Simulation summary

TlAcTe2 (#123) was studied in r2SCAN+rVV10, where its atomic volume equals 34.5 Å³/atom. Within DFT-PBEsol, Y2ReTc3 (P63/mmc) is found to have an atomic volume of 17.9 Å³/atom. Within r2SCAN+rVV10, Na4Al3BS8 (#5) is found to have an atomic volume of 20.5 Å³/atom. KMg4As3 (#123) was studied in r2SCAN+rVV10, where its atomic volume equals 25.0 Å³/atom. Within r2SCAN+rVV10, SrHfSe3 (Cmcm) is found to have an atomic volume of 25.4 Å³/atom. h-BaTiO3 was studied in DFT (r2SCAN), where its atomic volume equals 13.2 Å³/atom. Measurements on it find a volume of 13.21 Å³/atom (296 K, diffraction). Within vdW-DF-cx, Tl2SbF5 (#42) is found to have an atomic volume of 20.1 Å³/atom. PdO2 (#58) was studied in DFT (r2SCAN), where its atomic volume equals 10.4 Å³/atom. HgGaAlSe4 (#82) was studied in r2SCAN+rVV10, where its atomic volume equals 25.2 Å³/atom. Ca3Sc4Al5 (#123) was studied in DFT-PBEsol, where its atomic volume equals 22.8 Å³/atom. Within DFT-PBE, RbAgCd4As2 (#166) is found to have an atomic volume of 28.3 Å³/atom. Ca2La4Ge2I7 (#12) was studied in r2SCAN+rVV10, where its atomic volume equals 37.7 Å³/atom. LiLaSn (#216) was studied in DFT (r2SCAN), where its atomic volume equals 27.0 Å³/atom. Within r2SCAN+rVV10, Cs3Sc3Zr2S10 (#8) is found to have an atomic volume of 27.7 Å³/atom. Within DFT (r2SCAN), Li2SiF6 (P-3m1) is found to have an atomic volume of 14.3 Å³/atom. CuBe2BS4 (#121) was studied in DFT (r2SCAN), where its atomic volume equals 14.2 Å³/atom. Within r2SCAN+rVV10, Sc2Mo3Si3 (#87) is found to have an atomic volume of 15.6 Å³/atom. ThSe2 (Amm2) was studied in rev-vdW-DF2, where its atomic volume equals 25.4 Å³/atom. Measurements on ThSe2 (Pnma) find a volume of 25.41 Å³/atom (diffraction). Within DFT-PBEsol, LiCa2CuSb4 (#115) is found to have an atomic volume of 23.4 Å³/atom. Li3CaCu2 (#65) was studied in DFT (r2SCAN), where its atomic volume equals 17.8 Å³/atom. Th2SnPo (#160) was studied in DFT (r2SCAN), where its atomic volume equals 34.1 Å³/atom. Within hybrid DFT (HSE06), SrLaInTe3 (Imm2) is found to have an atomic volume of 37.1 Å³/atom. LiSc2Ir (#123) was studied in DFT-PBEsol, where its atomic volume equals 18.9 Å³/atom. MgZnP2 (#123) was studied in DFT (r2SCAN), where its atomic volume equals 17.3 Å³/atom.